Computed values

Calculations on Pb₃HgSe₄ (P4/mmm) with r2SCAN meta-GGA (remark: without LO-TO splitting) yield an ω_max(Γ) of 158 cm⁻¹. With HISS, we obtain for MoPt (P4/mmm) (remark: without LO-TO splitting) an ω_max(Γ) of 203 cm⁻¹. With DFT (PBEsol), we obtain for CaGe₂Si₂ (P6₃/mmc) (remark: without LO-TO splitting) an ω_max(Γ) of 321 cm⁻¹. With MACE-MPA-0 (machine-learned potential), we obtain for Ni₂B (P6̄2m) (remark: without LO-TO splitting) an ω_max(Γ) of 518 cm⁻¹. Calculations on OsSbS (P2₁/c) with PET-OMAD-S (machine-learned potential) (remark: without LO-TO splitting) yield an ω_max(Γ) of 437 cm⁻¹. With PET-OMAD-S (machine-learned potential), we obtain for Ag₂HgGeS₂Te₂ (Fmm2) (remark: without LO-TO splitting) an ω_max(Γ) of 323 cm⁻¹. With vdW-DF-cx, we obtain for Nb₄Rh (I4/m) (remark: without LO-TO splitting) an ω_max(Γ) of 255 cm⁻¹. Calculations on ZrCoNiSi₂ (I4̄m2) (uniaxial strain ∥ [001]: +1%) with r2SCAN meta-GGA (remark: without LO-TO splitting) yield an ω_max(Γ) of 486 cm⁻¹. Calculations on Ni₂Au (I4/mmm) with EAM (force field) (remark: without LO-TO splitting) yield an ω_max(Γ) of 227 cm⁻¹. Calculations on Ti₂HfBi (P4/mmm) (in the Ti₂TaBi lattice) with DFT (PBEsol) (remark: without LO-TO splitting) yield an ω_max(Γ) of 234 cm⁻¹. Calculations on Cs2Cd2SSe2 (C2/m) (+2% biaxial strain in the (100) plane, other dimensions held) with DFT (PBEsol) (remark: without LO-TO splitting) yield an ω_max(Γ) of 326 cm⁻¹. With DFT (PBEsol), we obtain for CaB₂C₂ (Pnnm) (remark: without LO-TO splitting) an ω_max(Γ) of 1100 cm⁻¹. Calculations on NaRhF6 (R-3) with SevenNet-l3i5 (machine-learned potential) (remark: without LO-TO splitting) yield an ω_max(Γ) of 583 cm⁻¹. Calculations on CO₂ (P4₂/mnm) (at a pressure of 2 GPa) with PBEsol+D3(BJ) (remark: without LO-TO splitting) yield an ω_max(Γ) of 2341 cm⁻¹. Experiment gives CO2 (alpha-CO2 (cubic), Pa-3) a highest zone-centre phonon of 2344 cm⁻¹ (film, 65 K, infrared transmission spectroscopy). With r2SCAN meta-GGA, we obtain for ordered Cs₀.₅Li₂.₅Bi (P3m1) (remark: without LO-TO splitting) an ω_max(Γ) of 430 cm⁻¹. Calculations on ordered LaCoSn₀.₅Si₀.₅ (P4mm) with r2SCAN meta-GGA (remark: without LO-TO splitting) yield an ω_max(Γ) of 281 cm⁻¹.